Simulation summary

Task: estimate the LDA result for AlSiCN (P3m1).
Answer: calculated smallest direct gap 4.443 eV

Q: What does RS-DDH give for MnPtO3 (R-3)?
A: The calculated smallest direct gap is 2.132 eV and the largest local spin magnetic moment μ_spin is 4.456 μB.

Task: estimate the HSE06 result for zinc titanium nitride (I-42d).
Answer: calculated smallest direct gap 3.707 eV

Task: estimate the DD-PBE0 result for BaSrNBr (R-3m).
Answer: calculated smallest direct gap 2.859 eV

Task: estimate the PBEsol result for Zn2CdMgO4 (Cmmm).
Answer: calculated smallest direct gap 0.828 eV

Task: estimate the B1WC result for IrSiTe (P21/c).
Answer: calculated smallest direct gap 1.998 eV

Q: What does PBEsol give for Al2ZnSeS3 (Cm)?
A: The calculated smallest direct gap is 2.521 eV.

Task: estimate the r²SCANh result for Cu2InGaS4 (I-42m).
Answer: calculated smallest direct gap 1.263 eV

Q: What does HSE06 give for CsH2I (Pmmn) (+1.6% biaxial strain in the (001) plane)?
A: The calculated smallest direct gap is 5.509 eV.

Q: What does HSE06 give for TlNaS2 (P-6m2)?
A: The calculated smallest direct gap is 2.603 eV.

Task: estimate the B3PW91 result for MgKAsCl6 (P312) (at the lattice parameters of KMgSbCl6).
Answer: calculated smallest direct gap 4.881 eV

Q: What does GLLB-SC give for ZnCd3Se4 (P3m1) (at the lattice parameters of Cd3ZnS4)?
A: The calculated smallest direct gap is 1.822 eV.

Task: estimate the HSE06 result for Sr3V2O8 (R-3m).
Answer: calculated smallest direct gap 5.464 eV
When Sr3V2O8 (R-3m) is measured, the band gap is 3.45 eV (powder, 295 K, UV-visible diffuse reflectance).

Q: What does HSE06 give for Al2Ga2InP5 (R3m)?
A: The calculated smallest direct gap is 2.198 eV.

Q: What does PBE0+SOC give for In7P2As3Sb2 (R3m) ([1-100] axis strained by -2.25%, remaining dimensions unchanged)?
A: The calculated smallest direct gap is 0.349 eV.

Q: What does LC-ωPBE+SOC give for Al6BAs7 (R3m)?
A: The calculated smallest direct gap is 5.460 eV.

Q: What does vdW-DF-cx give for Sr2TeI2 (P-3m1) (+1% isotropic strain within the (0001) plane)?
A: The calculated smallest direct gap is 3.589 eV.

Q: What does r²SCAN+rVV10 give for NiK4P2S8 (P-1)?
A: The calculated smallest direct gap is 1.533 eV.

Q: What does DD-RSH-CAM give for B1 calcium oxide (+0.8% isotropic strain within the (111) plane)?
A: The calculated smallest direct gap is 7.585 eV.
Experiment gives unstrained CaO (NaCl type, Fm-3m) a smallest direct gap of 6.88 eV (single crystal, 2 K, direct gap at X point).

Task: estimate the PBEsol+SOC result for Ge3SeTe2 (P3m1) (+2.4% biaxial strain in the (0001) plane).
Answer: calculated smallest direct gap 0.606 eV

Task: estimate the r2SCAN result for Be3ZnSe4 (P-43m) (+1.5% biaxial strain in the (110) plane, other dimensions held).
Answer: calculated smallest direct gap 3.144 eV

Q: What does evGW@r²SCAN give for AgLi3Cl4 (R3m) (+2% biaxial strain parallel to (0001), zero out-of-plane strain)?
A: The calculated smallest direct gap is 6.000 eV.

Q: What does HSE06 give for BeBa2N2 (I4/mmm) (uniaxial [100] strain of -0.75%)?
A: The calculated smallest direct gap is 1.615 eV.

Q: What does r2SCAN give for SnTiGe2O8 (Imm2) (at the lattice parameters of HfSnGe2O8)?
A: The calculated smallest direct gap is 1.845 eV.

Task: estimate the DD-r²SCANH+SOC result for ZnBaOSe (P63mc) (at the lattice parameters of BaZnOS).
Answer: calculated smallest direct gap 3.995 eV

Task: estimate the DD-r²SCANH result for CTe2 (Pa-3).
Answer: calculated smallest direct gap 2.817 eV

Q: What does PBEsol give for Mg2CaAs2O8 (P-3)?
A: The calculated smallest direct gap is 3.686 eV.

Task: estimate the LDA result for AlIn3P2As2 (Cmm2).
Answer: calculated smallest direct gap 0.621 eV

Q: What does HISS give for Zn2Cd3STe4 (Cm) (-2.4% isotropic strain within the (010) plane)?
A: The calculated smallest direct gap is 2.124 eV, the E_strain is 9.725 meV per atom and the half-trace of the in-plane stress tensor (compression negative) is -2.174 GPa.

Task: estimate the B3LYP result for InCaO6I (P312).
Answer: calculated smallest direct gap 4.317 eV, Hill shear modulus 45.48 GPa, isotropic Young's modulus in the Voigt–Reuss–Hill (VRH) scheme 117.0 GPa, elastic modulus C11 210.7 GPa, elastic modulus C12 102.8 GPa and elastic modulus C13 44.40 GPa

Q: What does DD-RSH-CAM give for RbCsTeF6 (P3) (-1% isotropic strain within the (0001) plane)?
A: The calculated smallest direct gap is 8.981 eV.

Task: estimate the DD-RSH-CAM result for RhLaH6 (R-3m).
Answer: calculated smallest direct gap 3.351 eV